Simulation summary

Fe1 O1 Sc3 [Pm3̄m] was studied in r2SCAN, where its wavenumber of the lowest-lying optical phonon at the Brillouin zone centre (negative if imaginary) equals 124.5 cm-1.
Co1 Nb2 [I4/mcm] was studied in PET-OMat-S (machine-learned potential) (remark: without LO-TO splitting), where its highest-frequency Γ mode without LO–TO splitting equals 291 cm-1.
Within MS2, Al2 Mg1 Se4 [P4̄2m] (remark: doubtful: it includes the strain energy of another functional's geometry) is found to have a formation energy of -1.07 eV/atom.
Within PET-MAD-S 1.6 (machine-learned potential), Mo1 O12 Y6 [R3̄] (uniaxially strained by +1.5% along [112̄0]) is found to have a strain-induced change in total energy of 1.399 meV per atom and a stress along the uniaxial loading direction (positive for tension) of 2.187 GPa.
Rb3InH6 [Fm-3m] (on the lattice of Rb3RhH6) was studied in HSE06, where its theoretical minimum direct energy gap equals 3.978 eV.
Within r2SCAN+D3(BJ), C1 N1 Nb2 Ti2 [Pm] is found to have a formation energy of -1.00 eV/atom.
La1 Pd1 Si2 Zn1 [I4̄m2] was studied in HSE06, where its B0 equals 112 GPa.
Ba4Tl3InSb4 [Cm] was studied in PBEsol, where its B0 equals 31 GPa.
N3 Nb1 Si1 Zr1 [P3m1] was studied in HSE06, where its formation energy equals -0.89 eV/atom.
Experiment gives unstrained MgSiP2 (chalcopyrite, I-42d) a band gap of 2.03 eV. chalcopyrite MgSiP₂ (+2% strain along [110], no Poisson relaxation) was studied in r2SCAN+D3(BJ), where its theoretical minimum direct energy gap equals 1.610 eV.
Within r2SCAN, B2 In2 P3 Sb1 [R3m] is found to have a density of 4.794 g/cm3, an average nearest-neighbor distance ⟨dNN⟩ of 2.187 Å, a cell parameter a of 3.818 Å, a lattice parameter c of 38.36 Å and an average distance from the In site to the atoms in its nearest-neighbour shell of 2.467 Å.
Within PBEsol, Ca4AsP11 [P1] (-1% biaxial strain in the (100) plane) (remark: doubtful) is found to have a static dielectric constant κ of 21.5.
Within mBJ, ordered Ge₀.₅Si₀.₅O₂ [Cmmm] is found to have a theoretical VBM–CBM gap of 4.97 eV.
Within PBEsol+D3, Al2 B1 In1 P4 [R3m] is found to have a mean atomic volume of 19.4 A^3/atom.
Within HSE06, Ac1 Cu1 O6 Se1 [P312] (in the AcCuTeO₆ lattice) is found to have an average nearest-neighbor distance ⟨dNN⟩ of 1.918 Å and a mean bond length between the Se site and its 6 nearest neighbours of 1.808 Å.
Cr1 F6 Y1 [R3̄] was studied in HLE17, where its maximum atom-resolved spin moment equals 2.933 μB.
Al1 Ga1 In2 Se6 [P1] was studied in MS2 (remark: doubtful: it includes the strain energy of another functional's geometry), where its formation energy equals -0.65 eV/atom.
Ba6 S2 Se3 Te1 [C2/m] was studied in r2SCAN+D4, where its wavenumber of the lowest-lying optical phonon at the Brillouin zone centre (negative if imaginary) equals 49.37 cm-1, its one-third of the trace of the high-frequency dielectric tensor equals 4.776 and its directionally averaged long-wavelength refractive index equals 2.185.
CdPb2Se3 [P-3m1] was studied in SevenNet-l3i5 (machine-learned potential) (remark: without LO-TO splitting), where its highest-frequency Γ mode without LO–TO splitting equals 151 cm-1.
In the lab, SnSe2 (P-3m1) shows a volume of 25.64 Å³/atom (diffraction). 1T-SnSe₂ was studied in LDA, where its mean atomic volume equals 24.5 A^3/atom.
Within PBEsol, LuInB2O6 [R-3] is found to have a ΘD (elastic) of 501.0 K.
Pt1 S3 Se1 Ti1 [P3m1] (+1.6% biaxial (0001) strain at constant perpendicular cell length) was studied in r2SCAN+D3(BJ), where its theoretical VBM–CBM gap equals 0.16 eV.
Bi1 O2 S1 Sc1 [P4mm] was studied in r2SCAN+D3(BJ), where its hole effective mass (harmonic mean over directions) equals 0.625 m₀.
Within HSE03, B1 C1 Ta2 [P6̄m2] is found to have a DOS within ~0.2 eV of EF of 0.221 states/eV per atom and an average vF of 6.556 10⁵ m/s.